BaAl2B2O7 (R32) was studied in CHGNet 0.3.0 (machine-learned potential), where its atomic volume equals 15 Å^3/atom.
ordered SrI0.25Br1.75 (Cm) was studied in DFT-PBEsol, where its atomic volume equals 38 Å^3/atom.
tetragonal silicon disulfide (I-42d) was studied in DFT-PBEsol, where its atomic volume equals 22 Å^3/atom. In the lab, it shows a volume of 21.34 Å³/atom (diffraction).
Within PBEsol+D3(BJ)+SOC, NaCl-type mercury sulfide (P = 4 GPa) is found to have an atomic volume of 19 Å^3/atom. As measured, HgS (F-43m) at ambient pressure has a volume of 25.05 Å³/atom (diffraction).
Within GFN1-xTB (tight binding), InGa6As7 (R3m) (at 4 GPa) is found to have an atomic volume of 23 Å^3/atom.
Within PET-MAD-S 1.6 (machine-learned potential), Ta2Nb3C2N3 (Amm2) is found to have an atomic volume of 11 Å^3/atom.
Within r2SCAN+D3(BJ), Li4MgZnSiGeO8 (Pm) (P = 4.5 GPa) is found to have an atomic volume of 10 Å^3/atom.
the lanthanum bismuth aluminum oxide La2BiAlO6 (P4/mmm) was studied in MACE-MPA-0 (machine-learned potential), where its atomic volume equals 14 Å^3/atom.